Computed values

| Compound | Space group | System | measured | Method | Result |
|---|---|---|---|---|---|
| Cu3In2GaO6 | No. 12 | on the lattice of Cu3In2AlO6 | - | r2SCAN meta-GGA | computed band-gap energy 0.9 eV |
| CaPb3I8 | - | 2D form, +3% biaxial strain in its plane | - | HSE06@PBE | computed Eg (direct) 3.746 eV |
| Ti3NiSi4 | Pm | -0.75% uniaxial strain along [001] | - | DFT-LDA | computed band-gap energy 0.0 eV |
| In5Bi3 | I4/mcm | +1.5% uniaxial strain along [110] | unstrained In5Bi3 (I4/mcm): a = 8.544, c = 12.68 Å (X-ray powder diffraction) | DFT (PBE) | unit-cell parameter a 8.472 Å; mass per unit volume 8.415 g/cm³; ⟨dNN⟩ 3.259 Å; shortest bond length from In to its first coordination sphere 3.208 Å; largest In–ligand distance in the first coordination shell 3.940 Å; mean transverse strain ε_trans -0.663 % |